Q: What does DFT (PBEsol) give for ScGaAl<sub>2</sub>O<sub>6</sub> [R3]?
A: The calculated smallest direct gap is 4.130 eV.

Task: estimate the PET-OMAD-S (machine-learned potential) result for WSnO4 [P4/mmm] (+2.4% biaxial strain in the (110) plane, other dimensions held).
Answer: energy relative to the unstrained cell 19.30 meV/atom and mean in-plane stress, positive in tension 11.39 GPa

Q: What does TPSS give for TiNbO<sub>4</sub> [I-4m2] (+1.6% [110] uniaxial strain, lateral dimensions fixed)?
A: The net magnetic moment is 0.1 μB per atom.

Q: What does PET-MAD-S 1.6 (machine-learned potential) give for ilmenite-type ZnSiO3 [R-3]?
A: The shear modulus (Hill average) is 80.45 GPa, the Young's modulus (Hill average) is 214.3 GPa, the elastic constant C11 is 448.2 GPa, the elastic constant C12 is 162.6 GPa, the elastic constant C13 is 96.61 GPa and the elastic constant C33 is 337.4 GPa.

Q: What does r²SCAN+D3(BJ) give for Rb<sub>4</sub>GaVF<sub>12</sub> [P-3m1] (remark: without LO-TO splitting)?
A: The highest zone-center phonon frequency is 692 cm⁻¹.

Q: What does PET-OMAD-S (machine-learned potential) give for NbWC [P3m1] (under uniaxial strain of +1% in the [11-20] direction)?
A: The energy relative to the unstrained cell is 1.091 meV/atom and the uniaxial stress, positive in tension is 2.875 GPa.

Q: What does vdW-DF-cx give for CoNiSi<sub>4</sub> [R-3m]?
A: The density of states within about 0.2 eV of the Fermi level is 0.193 states/eV per atom.

In the lab, LuB2 (P6/mmm) shows a = 3.246, c = 3.704 Å (hexagonal) and a density of 9.76 g/cm³ (AlB2 type, calculated from lattice constants).
Task: estimate the r2SCAN meta-GGA result for AlB2-type LuB<sub>2</sub>.
Answer: lattice constant a 3.236 Å, lattice constant c 3.700 Å, density 9.728 g/cm³, mean distance to the nearest neighbour 2.122 Å, shortest distance from B to its first shell of neighbours 1.868 Å and longest distance from B to its first shell of neighbours 1.868 Å

Q: What does revPBE+D3(BJ) give for RbNaPb<sub>2</sub>I<sub>6</sub> [P4/mmm]?
A: The mean electron effective mass is 0.14 electron masses.

Q: What does DFT (PBEsol) give for FePtPd2Ni4 [Pmm2]?
A: The density of states within about 0.2 eV of the Fermi level is 1.124 states/eV per atom, the spin polarisation near the Fermi level is -52.98 % and the largest spin moment on one atom is 2.910 μB.

Q: What does DFT (PBE) give for GaAl<sub>2</sub>P<sub>3</sub> [P3m1]?
A: The bulk modulus is 81 GPa.

Q: What does HSEsol give for VOF<sub>3</sub> [P2<sub>1</sub>/c] (+1.5% biaxial strain parallel to (010))?
A: The calculated smallest direct gap is 5.209 eV.

Task: estimate the PET-OMat-S (machine-learned potential) result for In<sub>2</sub>Bi [P6/mmm].
Answer: volume 30 Å³ per atom

Q: What does SevenNet-0 (machine-learned potential) give for PTaO<sub>4</sub> [Cmmm]?
A: The volume is 10 Å³ per atom.

Task: estimate the r2SCAN meta-GGA result for SrZn<sub>2</sub>N<sub>2</sub> [P2/m] (under uniaxial strain of -0.8% in the [100] direction).
Answer: lattice constant a 4.041 Å, lattice constant b 3.404 Å, lattice constant c 5.620 Å, density 5.529 g/cm³, mean distance to the nearest neighbour 2.092 Å and shortest distance from Sr to its first shell of neighbours 2.642 Å

In the lab, HfSi (Pnma) shows a volume of 16.97 Å³/atom (diffraction).
Q: What does BLYP give for FeB-type HfSi?
A: The volume is 18 Å³ per atom.

Q: What does PBEsol+D3(BJ) give for In<sub>2</sub>SeS [R3m] (remark: without LO-TO splitting)?
A: The highest zone-center phonon frequency is 275 cm⁻¹.

Q: What does MACE-MPA-0 (machine-learned potential) give for ThCr2Si2-type BaNi<sub>2</sub>As<sub>2</sub> (under uniaxial strain of +1.5% in the [001] direction)?
A: The volume is 20 Å³ per atom.

As measured, PtAl2 (Fm-3m) has a band gap of 0 eV (a metal, no gap).
Task: estimate the RPBE result for fluorite-type PtAl2 [Fm-3m].
Answer: calculated band gap 0.0 eV

As measured, LaAlO3 (pseudocubic perovskite, R-3c) at ambient pressure has a density of 6.51 g/cm³ (single crystal, 298 K).
Q: What does DFT-LDA give for LaAlO<sub>3</sub> [Imma] (9 GPa)?
A: The density is 7.010 g/cm³, the mean distance to the nearest neighbour is 1.976 Å and the shortest distance from Al to another atom is 1.854 Å.

As measured, unstrained Rh2O3 (corundum, R-3c) has an optical gap of 1.22 eV (298 K, indirect, reflectance).
Task: estimate the DFT (PBEsol) result for α-Rh<sub>2</sub>O<sub>3</sub> (-0.8% biaxial strain parallel to (0001)).
Answer: calculated band gap 0.6 eV

Measurements on unstrained LaB6 (Pm-3m) find a volume of 10.26 Å³/atom (diffraction).
Q: What does DFT (PBEsol) give for LaB6 [Pm-3m] (+0.75% uniaxial strain along [001])?
A: The volume is 10 Å³ per atom.

Q: What does HSE06@PBE give for GaAl<sub>2</sub>N<sub>2</sub>P [P2<sub>1</sub>]?
A: The calculated smallest direct gap is 3.602 eV.

In the lab, unstrained GeS (Pnma) shows a smallest direct gap of 1.6 eV (single crystal, room-temperature absorption).
Task: estimate the rev-vdW-DF2 result for GeS [Fm-3m] (with the lattice vectors of GeSe).
Answer: calculated smallest direct gap 0.367 eV